DFT results

alpha-PbO2-type ZnF2 by HSE06 hybrid DFT → theoretical minimum direct energy gap 6.28 eV; vs experiment: ZnF2 (P42/mnm): band gap = 7.0 eV
Nb2CsHO5 in P4_1 by HSE06 hybrid DFT → theoretical minimum direct energy gap 3.95 eV
Li2Si6O13 in Aem2 by r2SCAN+rVV10 → theoretical minimum direct energy gap 6.12 eV
CaKBO3 in C2/m by r2SCAN meta-GGA → theoretical minimum direct energy gap 4.12 eV
ZrBaN2 in P4/nmm by HSE06 hybrid DFT → theoretical minimum direct energy gap 2.07 eV; vs experiment: smallest direct gap = 1.99 eV (298 K, diffuse reflectance)
ZrBeO3 in R-3c by HSE06 hybrid DFT → theoretical minimum direct energy gap 6.07 eV
DyTlLi2O4 in I-4m2 by r2SCAN meta-GGA (remark: 4f levels left out) → theoretical minimum direct energy gap 1.88 eV
BiBO3 in R-3c by HSE06 hybrid DFT → theoretical minimum direct energy gap 4.46 eV
In2ZnSe4 in I-4 by HSE06 hybrid DFT → theoretical minimum direct energy gap 1.95 eV; vs experiment: smallest direct gap = 1.82 eV (thiogallate, 300 K, optical)
chalcopyrite-type SnZnSb2 by HSE06 hybrid DFT → theoretical minimum direct energy gap 0.58 eV; vs experiment: band gap = 0.4 eV
2H-InCuO2 in P6_3/mmc by HSE06 hybrid DFT → theoretical minimum direct energy gap 2.63 eV
Tl2AsF5 in Fmm2 by HSE06 hybrid DFT → theoretical minimum direct energy gap 4.62 eV